crystal, space group, case, theory, remark, cell volume per atom [Å3/atom], measured
wurtzite gallium(III) nitride, -, -, PBEsol+D3(BJ), -, 11.7, volume = 11.52 Å³/atom (diffraction)
gamma titanium aluminide, -, +3% biaxial strain parallel to (001), r²SCAN, -, 16.5, -
HfSiC2, R3m, +0.5% biaxial strain in the (0001) plane, LDA, -, 12.8, -
CuTaW2, F-43m, -, GGA-PBEsol, -, 15.3, -
zinc-blende boron nitride, -, external pressure of 5 GPa, GGA-PBEsol, -, 5.8, BN (F-43m) at ambient pressure: volume = 5.91 Å³/atom (diffraction)
beta-cobalt aluminide, -, -, LDA, -, 11.0, -
AlCuTa2, P4/mmm, -, EAM (force field), doubtful: it relaxed to a cell whose proportions differ from the given one's by over 8%, 15.6, -
infinite-layer CaCuO2, -, external pressure of 20 GPa, GGA-PBEsol, -, 10.1, -
GeSiTiV, Cmm2, -, r²SCAN, -, 14.3, -
AuInPd2, P3m1, -, rVV10, -, 18.4, -
half-Heusler NiSiTi, -, -, SCAN, -, 14.1, NiSiTi (Pnma): volume = 13.19 Å³/atom (diffraction)
rock-salt ZrC, Fm-3m, at 1.5 GPa, GGA-PBEsol, -, 12.7, "ZrC (Fm-3m) at ambient pressure: volume = 12.98 Å³/atom (298 K, diffraction)"
CaMgS2, P4/mmm, -, GGA-PBE, -, 20.9, -
fcc iridium, Fm-3m, -, r²SCAN, -, 14.3, volume = 14.15 Å³/atom (diffraction)
Y2C (diyttrium carbide), R-3m, -2% biaxial strain parallel to (0001), GGA-PBEsol, -, 21.6, unstrained Y2C (R-3m): volume = 22.71 Å³/atom (diffraction)
AlNi, P-3m1, -, PET-OMat-S (machine-learned potential), -, 12.9, AlNi (Pm-3m): volume = 11.96 Å³/atom (diffraction)